Benchmark for B1 MgO

### Volume
| source | value | notes |
|---|---|---|
| PET-OMat (a learned potential that was trained on PBE), at its own relaxed structure and not DFT's | 9.64 Å³/atom | calculated |
| LAK | 9.276 Å³/atom | calculated |
| TPSS | 9.458 Å³/atom | calculated |
| LDA | 9.024 Å³/atom | calculated |
| rVV10 | 9.612 Å³/atom | calculated |
| r2SCAN+U | 9.29 Å³/atom | calculated |
| MACE-MPA-0+D3(BJ) (machine-learned potential) | 9.329 Å³/atom | calculated |
| HSE06 | 9.27 Å³/atom | calculated |
| SevenNet-0+D3(BJ) (machine-learned potential) | 9.277 Å³/atom | calculated |
| r2SCAN | 9.23 Å³/atom | calculated |
| optB86b-vdW | 9.45 Å³/atom | calculated |
| PBE | 9.621 Å³/atom | calculated |
| PBEsol | 9.358 Å³/atom | calculated |
| PBE0 | 9.28 Å³/atom | calculated |
| experiment | 9.34 Å³/atom | diffraction |
| experiment | 9.35 Å³/atom | 300 K, diffraction |
| experiment | 9.34 Å³/atom | diffraction |

### Melting point
| source | value | notes |
|---|---|---|
| r2SCAN | 3125 K | calculated |
| experiment | 2800 °C, or 3073 K | approximate |

### Poisson's ratio
| source | value | notes |
|---|---|---|
| r2SCAN+D3(BJ) | 0.179 | calculated |
| B3LYP | 0.19 | calculated |
| HSE06 | 0.186 | calculated |
| PBE0 | 0.186 | calculated |
| PBE | 0.188 | calculated |
| r2SCAN | 0.182 | calculated |
| PBE+D3(BJ) | 0.162 | calculated |
| PET-OMAD-S (machine-learned potential) | 0.192 | calculated |
| PBEsol | 0.186 | calculated |
| revPBE | 0.188 | calculated |
| PET-OMat-S (machine-learned potential) | 0.196 | calculated |
| rev-vdW-DF2 | 0.182 | calculated |
| r2SCANh | 0.181 | calculated |
| BEEF-vdW | 0.185 | calculated |
| experiment | 0.18 | 298 K |